{"formula": "YSAG (Y₃Sc₂Al₃O₁₂)", "experimental value": "a = 12.324 Å", "xc": "HSE06", "a-axis length [Å]": 12.32}
{"formula": "As1 Cd1 N1 Th1", "sg": "R-3m", "case": "S_N, 1 of 8 replaced", "xc": "r²SCAN", "a-axis length [Å]": 4.244, "lattice parameter c [Å]": 33.09, "average distance from the dopant site to its 4 nearest neighbors [Å]": 2.733, "per-atom volume change ΔV/V0 [%]": 2.781}
{"formula": "Sb2 Se2 Te1", "sg": "R3m", "case": "I_Se (6-fold site), 1 of 14 replaced", "xc": "r2SCAN+D3(BJ)", "a-axis length [Å]": 4.167, "lattice parameter c [Å]": 29.46, "average distance from the dopant site to its 6 nearest neighbors [Å]": 3.229, "per-atom volume change ΔV/V0 [%]": 2.301}
{"formula": "YAgSn", "sg": "P63mc", "experimental value": "a = 4.683, c = 7.372 Å (polycrystal, X-ray diffraction)", "xc": "r²SCAN", "a-axis length [Å]": 4.706, "lattice parameter c [Å]": 7.446, "ρ [g/cm^3]": 7.335, "nearest-neighbor distance averaged over all atoms [Å]": 2.888, "min. internuclear distance [Å]": 2.808}
{"formula": "Ga2 Pd1 Sr1 Zn1", "sg": "I-4m2", "xc": "r²SCAN", "a-axis length [Å]": 4.428, "lattice parameter c [Å]": 10.30, "ρ [g/cm^3]": 6.562, "nearest-neighbor distance averaged over all atoms [Å]": 2.715, "min. internuclear distance [Å]": 2.545}
{"formula": "Ag1 In1 S1 Se1", "sg": "I2₁2₁2₁", "case": "Al_In, 1 of 8 replaced", "xc": "HSE06", "a-axis length [Å]": 5.952, "unit cell dimension b [Å]": 6.079, "lattice parameter c [Å]": 11.50, "average distance from the dopant site to its 4 nearest neighbors [Å]": 2.344, "per-atom volume change ΔV/V0 [%]": -1.707}
{"formula": "Ge1 In2 S1 Te2", "sg": "I4mm", "xc": "r²SCAN", "a-axis length [Å]": 4.247, "lattice parameter c [Å]": 17.87, "ρ [g/cm^3]": 6.072, "nearest-neighbor distance averaged over all atoms [Å]": 2.791, "min. internuclear distance [Å]": 2.503}
{"formula": "Ce1 Li1 Sn2", "sg": "Cmcm", "experimental value": "a = 4.445, b = 18.068, c = 4.524 Å (diffraction, on the paper's own axes)", "xc": "PBEsol", "a-axis length [Å]": 4.426, "unit cell dimension b [Å]": 18.74, "lattice parameter c [Å]": 4.512, "ρ [g/cm^3]": 6.824, "nearest-neighbor distance averaged over all atoms [Å]": 2.734, "min. internuclear distance [Å]": 2.472}
{"formula": "Ca1 O4 Te1", "sg": "Pbcn", "case": "Cu_Ca, 1 of 8 replaced", "xc": "r²SCAN", "a-axis length [Å]": 5.175, "unit cell dimension b [Å]": 12.57, "lattice parameter c [Å]": 5.006, "average distance from the dopant site to its 6 nearest neighbors [Å]": 2.262, "per-atom volume change ΔV/V0 [%]": -1.993}
{"formula": "Br4 Cs1 S1 Ta1", "sg": "C2", "xc": "PBEsol", "a-axis length [Å]": 12.40, "unit cell dimension b [Å]": 5.099, "lattice parameter c [Å]": 7.553, "ρ [g/cm^3]": 4.919, "nearest-neighbor distance averaged over all atoms [Å]": 2.584, "conventional unit cell angle β [°]": 109.8}
{"formula": "ErCu2In", "sg": "Fm-3m", "experimental value": "a = 6.552 Å (diffraction)", "xc": "PBEsol", "a-axis length [Å]": 6.524, "ρ [g/cm^3]": 9.786, "nearest-neighbor distance averaged over all atoms [Å]": 2.825, "min. internuclear distance [Å]": 2.825}
{"formula": "double perovskite Ba₂CdWO₆", "xc": "r²SCAN", "a-axis length [Å]": 8.382}
{"formula": "Ni3Pb2S2", "sg": "R-3m", "case": "Zn substituting for Ni, 1 in 12", "xc": "r²SCAN", "a-axis length [Å]": 5.680, "lattice parameter c [Å]": 13.66, "average distance from the dopant site to its 2 nearest neighbors [Å]": 2.239, "per-atom volume change ΔV/V0 [%]": 1.905}
{"formula": "Cr1 F6 Mo1", "sg": "R-3", "xc": "r²SCAN", "a-axis length [Å]": 5.032, "lattice parameter c [Å]": 13.82}
{"formula": "chalcopyrite AgAlS₂", "case": "Te_Al, 1 of 10 replaced", "xc": "r²SCAN", "a-axis length [Å]": 5.723, "lattice parameter c [Å]": 10.59, "average distance from the dopant site to its 4 nearest neighbors [Å]": 2.677, "per-atom volume change ΔV/V0 [%]": 2.110}
{"formula": "Pd3Al", "sg": "I4/mcm", "xc": "r²SCAN", "a-axis length [Å]": 5.370, "lattice parameter c [Å]": 8.072}
{"formula": "CaPd3S4", "sg": "Pm-3n", "case": "P substituting for S, 1 in 16", "xc": "r²SCAN", "a-axis length [Å]": 6.669, "average distance from the dopant site to its 3 nearest neighbors [Å]": 2.289, "per-atom volume change ΔV/V0 [%]": 0.317}
{"formula": "Sc4BiTe3", "sg": "Pmm2", "xc": "r²SCAN", "a-axis length [Å]": 4.222, "unit cell dimension b [Å]": 6.812, "lattice parameter c [Å]": 7.310, "ρ [g/cm^3]": 6.094, "nearest-neighbor distance averaged over all atoms [Å]": 2.969, "average distance from Bi to its 6 nearest neighbors [Å]": 2.971}
{"formula": "1T-VS₂", "sg": "P-3m1", "case": "Fe_V, x_Fe = 25%", "xc": "r2SCAN+D3(BJ)", "remark": "doubtful", "a-axis length [Å]": 3.216, "lattice parameter c [Å]": 5.715, "average distance from the dopant site to its 6 nearest neighbors [Å]": 2.284, "per-atom volume change ΔV/V0 [%]": -1.973}
{"formula": "Ga2 Ge1 O6 Zn1", "sg": "P-3m1", "case": "N_O (next to 3 Ga), 1 of 24 replaced", "xc": "r²SCAN", "a-axis length [Å]": 3.026, "lattice parameter c [Å]": 14.17, "average distance from the dopant site to its 3 nearest neighbors [Å]": 1.838, "per-atom volume change ΔV/V0 [%]": 0.028}
{"formula": "Mo1 Nb1 Rh1 Ta1", "sg": "F-43m", "case": "Ir_Rh, 1 of 8 replaced", "xc": "r²SCAN", "a-axis length [Å]": 6.382, "average distance from the dopant site to its 8 nearest neighbors [Å]": 2.764, "per-atom volume change ΔV/V0 [%]": 0.040}
{"formula": "Ag1 I1 In2 Te3", "sg": "Cm", "xc": "PBEsol", "a-axis length [Å]": 14.58, "unit cell dimension b [Å]": 4.443, "lattice parameter c [Å]": 7.818, "ρ [g/cm^3]": 5.636, "nearest-neighbor distance averaged over all atoms [Å]": 2.759, "conventional unit cell angle β [°]": 99.74}
{"formula": "Cr6 La1 S8", "sg": "R-3", "case": "Cl_S (3-fold site), 1 of 16 replaced", "xc": "r²SCAN", "a-axis length [Å]": 8.796, "lattice parameter c [Å]": 11.10, "average distance from the dopant site to its 3 nearest neighbors [Å]": 2.308, "per-atom volume change ΔV/V0 [%]": 0.312}
{"formula": "face-centered cubic Au", "case": "Ge_Au, 1 of 27 replaced", "xc": "r²SCAN", "a-axis length [Å]": 4.126, "average distance from the dopant site to its 12 nearest neighbors [Å]": 2.908, "per-atom volume change ΔV/V0 [%]": 0.001}
{"formula": "Co6 Ni1 Ti5", "sg": "C2/m", "xc": "r²SCAN", "a-axis length [Å]": 7.393, "unit cell dimension b [Å]": 11.88, "lattice parameter c [Å]": 3.987}
{"formula": "Cu1 Rb1 Te3", "sg": "C2/c", "case": "Pd_Cu, 1 of 6 replaced", "xc": "r²SCAN", "a-axis length [Å]": 7.741, "unit cell dimension b [Å]": 10.91, "lattice parameter c [Å]": 7.991, "average distance from the dopant site to its 5 nearest neighbors [Å]": 2.707, "per-atom volume change ΔV/V0 [%]": 0.607}
{"formula": "Ta2NbB6", "sg": "P-31m", "case": "Pb substituting for Ta, 1 in 6", "xc": "r²SCAN", "a-axis length [Å]": 5.336, "lattice parameter c [Å]": 3.504, "average distance from the dopant site to its 12 nearest neighbors [Å]": 2.581, "per-atom volume change ΔV/V0 [%]": 4.898}
{"formula": "Co3 Rh1", "sg": "Pm-3m", "case": "Nb_Rh, 1 of 8 replaced", "xc": "PBEsol", "a-axis length [Å]": 3.572, "average distance from the dopant site to its 12 nearest neighbors [Å]": 2.548, "per-atom volume change ΔV/V0 [%]": 0.245}
{"formula": "CuC₄N₂H₄Cl₂", "case": "Hg_Cu in a sheet, 1 of 4 replaced", "xc": "HSE06", "a-axis length [Å]": 3.867, "unit cell dimension b [Å]": 7.106, "distance between the outermost atomic planes [Å]": 4.039, "average distance from the dopant site to its 2 nearest neighbors [Å]": 2.435, "areal strain based on area per atom [%]": 4.192}
{"formula": "GaAlNAs", "sg": "P2221", "xc": "r²SCAN", "a-axis length [Å]": 5.030, "unit cell dimension b [Å]": 5.041, "lattice parameter c [Å]": 5.064, "ρ [g/cm^3]": 4.801, "nearest-neighbor distance averaged over all atoms [Å]": 2.097, "min. internuclear distance [Å]": 1.967}
{"formula": "La3 N1 Te3", "sg": "C2/m", "case": "C_N, 1 of 4 replaced", "xc": "r²SCAN", "a-axis length [Å]": 8.816, "unit cell dimension b [Å]": 13.14, "lattice parameter c [Å]": 7.958, "average distance from the dopant site to its 4 nearest neighbors [Å]": 2.383, "per-atom volume change ΔV/V0 [%]": 0.285}
{"formula": "C1 N1 Ti2", "sg": "P-1", "case": "P_C (site 1 of 2), 1 of 6 replaced", "xc": "r²SCAN", "a-axis length [Å]": 3.070, "unit cell dimension b [Å]": 5.318, "lattice parameter c [Å]": 8.114, "average distance from the dopant site to its 6 nearest neighbors [Å]": 2.308, "per-atom volume change ΔV/V0 [%]": 4.380}